Simulation summary

- (010)-oriented Mg2OS surface (space group Pmmn, no. 59), Mg2OS termination above Mg2OS, from the bulk band edges: HSE EA 0.9 eV
- Mn3WO6 (space group R-3), (01-12) surface, ending in MnO2 over Mn, from the bulk band edges: r2SCAN+U EA 2.9 eV
- (001)-oriented BaTeSe3 surface (space group Pnma, no. 62), Se termination above Ba, from the bulk band edges: r2SCAN+rVV10 EA 3.4 eV
- (101)-oriented chalcopyrite magnesium germanium arsenide surface, half a layer of As termination above Mg, from the bulk band edges: r²SCAN EA 3.4 eV
- (01-15)-oriented BiSiTe3 surface (space group R-3, no. 148), Te termination above Te, Bi, Si and Te, from the bulk band edges: r2SCAN+rVV10 EA 4.0 eV
- (100)-oriented rock-salt strontium selenide surface, SrSe termination above SrSe, from the bulk band edges: HSE EA 2.0 eV; vs expt.: SrSe (Fm-3m): electron affinity 1.77 eV (temperature dependence of conductivity and thermionic emission)
- (010)-oriented BaCo3O6 surface (space group C2/m, no. 12), CoO2 termination above BaCoO2, from the bulk band edges: r2SCAN+U EA 4.3 eV
- LaPO4 (space group P6222), (21-30) surface, ending in O (out of La2P2O2) over LaPO3 (out of LaPO6), O, LaPO2 (out of La2P2O2), O, LaPO5 (out of LaPO6) and O, from the bulk band edges: r²SCAN EA 2.0 eV